[DFT (LDA)] BiSb3Te6 (space group Cm), two-dimensional crystal, 1L: calculated E_gap = 0.78 eV; vs experimental value: bulk BiSb3Te6 (alloy, R-3m): band gap 0.17 eV (FTIR absorption edge)
[DFT-PBE] BaFe2Al9 (space group P6/mmm), Co_Fe defect, 1 out of 4: ΔE_sub = -0.63 eV
[WC] AuCu3O2(0001) slab (space group R-3m), 5.8 Å thick film (remark: doubtful: it includes the strain energy of another functional's geometry): surface energy = 0.67 J/m^2
[SevenNet-0 (machine-learned potential)] Ta4Co2N (space group Fd-3m), Mn_Co defect, 1 out of 8: ΔE_sub = 0.06 eV
[DFT-r2SCAN] GeSi2 (space group C2/m), V_Ge× defect, Ge-rich limit, 36-atom supercell under -3% (001) biaxial strain ({311} of the parent cubic lattice) (remark: doubtful: it includes the strain energy of another functional's geometry): defect formation energy = 3.05 eV
[r2SCAN+rVV10] CrBr3 (space group R-3), sheet, 2 layers: conduction band minimum below the vacuum level = 4.87 eV
[DFT-PBEsol] ordered TiPtSi0.75Ge0.25 (space group P-43m): mean atomic volume = 16.8 A^3/atom
[DFT-PBEsol] Sc3RuIr2P3 (space group Amm2), As_P defect (next to 4 Ir, 2 Ru and 3 Sc), 8.33% As doping: average DOS within approximately ±0.4 eV of the Fermi level = 0.463 states/eV per atom
[SevenNet-l3i5 (machine-learned potential)] ordered Al0.25Ga0.75N (space group P3m1), S_N defect (site 4 of 4), 1 out of 16: ΔE_sub = 1.47 eV
[r2SCAN+rVV10] SnBiSbTe4 (space group C2/m), two-dimensional crystal, 1L: mean NN distance = 3.069 Å, thickness d from the bottommost to the topmost atom = 11.15 Å, a = 4.354 Å
[DFT-PBE] CuCr4AlTe8 (space group I-4m2): largest single-site spin moment (m_max) = 2.977 Bohr magnetons
[DFT (LDA)] ordered CaZnS1.5Se0.5(11-20) slab (space group P3m1), 10.4 Å thick film: conduction band minimum below the vacuum level = 3.17 eV
[r2SCAN+D3(BJ)] InGaAlP3(010) slab (space group Cm), 7.9 Å thick film (remark: doubtful: it includes the strain energy of another functional's geometry): surface energy = 1.00 J/m^2
[DFT-r2SCAN] Ti2HfCN2(010) slab (space group Imm2), 8.7 Å thick film: average DOS within approximately ±0.2 eV of the Fermi level = 0.281 states/eV per atom
[PET-OMAD-S (machine-learned potential)] LaIrGe3 (space group I4mm): mean atomic volume = 19.5 A^3/atom
[DFT-PBEsol] In5GaBAlP8 (space group Pm): crystal density = 4.369 g/cm^3, mean NN distance = 2.330 Å, a = 7.929 Å, lattice parameter b = 3.954 Å, cell length c = 11.27 Å, angle β between the conventional lattice vectors a and c = 90.40 deg
[DFT (LDA)] ordered Hg0.25Zn0.75S (space group P-4m2), Cu_Hg defect, 1 in every 4, with +1.2% equibiaxial strain parallel to (001) in the ordered crystal's frame (remark: doubtful): net magnetic moment of the simulation cell (spin only) = 0.000 Bohr magnetons, largest single-site spin moment (m_max) = 0.000 Bohr magnetons
[DFT-PBE] ZrTi2N3(10-10) slab (space group P-3m1), 8.0 Å thick film: calculated E_gap = 0.00 eV
[rSCAN] Ga2Al3 (space group Immm): average DOS within approximately ±0.2 eV of the Fermi level = 0.368 states/eV per atom
[revPBE] ordered Ba0.5Sr0.5HfO3 (space group P4/mmm) (remark: doubtful: it includes the strain energy of another functional's geometry): enthalpy of formation = -3.38 eV atom⁻¹
[PBE+D3(BJ)] InGa7Se8 (space group P3m1): a = 3.808 Å, cell length c = 32.00 Å
[DFT-PBE] InAlS3(11-20) slab (space group R3c), 6.4 Å thick film: mean NN distance = 2.348 Å, slab thickness between the outermost nuclei = 5.533 Å, minimum atomic pair distance r_min = 2.237 Å
[DFT-PBEsol] CoAu3 (space group Pm-3m): a = 3.991 Å
[DFT-PBEsol] ordered CdS0.5Se0.5(010) slab (space group Pmc2_1), 14.6 Å thick film: conduction band minimum below the vacuum level = 4.64 eV
[DFT-PBEsol] Cu2ScInW4O16 (space group C2): mean atomic volume = 11.4 A^3/atom
[DFT-PBEsol] ZrTiCoSi2 (space group I-4m2): net magnetization = 0.21 μ_B/atom
[HSE06@PBE] ZnSiN2 (zinc silicon nitride) (space group R3m), V_N× defect (next to 1 Si), 28-atom simulation cell: calculated largest E_g near the Fermi energy = 1.669 eV, calculated gap between the highest occupied and lowest unoccupied levels = 0.788 eV, net magnetic moment of the simulation cell (spin only) = 1 Bohr magnetons, largest single-site spin moment (m_max) = 0.142 Bohr magnetons
[DFT (LDA)] TiSi (titanium monosilicide) (space group Cmmm), (100) facet, 9.1 Å thick film: electron work function = 4.12 eV
[DFT-HSE06] ordered NaMgSb0.5As0.5(110) slab (space group Pmma), 4.5 Å thick film: conduction band minimum below the vacuum level = 2.48 eV
[MACE-MPA-0 (machine-learned potential)] RhIrO4(100) slab (space group Cmmm), 6.4 Å thick film: surface energy = 1.24 J/m^2
[PET-OMAD-S+D3(BJ) (machine-learned potential)] wurtzite copper(I) chloride(10-10) slab (space group P6_3mc), 6.6 Å thick film (remark: doubtful: the cells may differ in a second way, such as a distortion that only some of them made, so their differences needn't come from the stated change): surface energy = 0.28 J/m^2
[DFT-PBEsol] GaP (gallium phosphide), (110) facet, 9.7 Å thick film: surface energy = 0.87 J/m^2; vs experimental value: surface energy 1.5 J/m² (single crystal, (110) face, indentation bend fracture)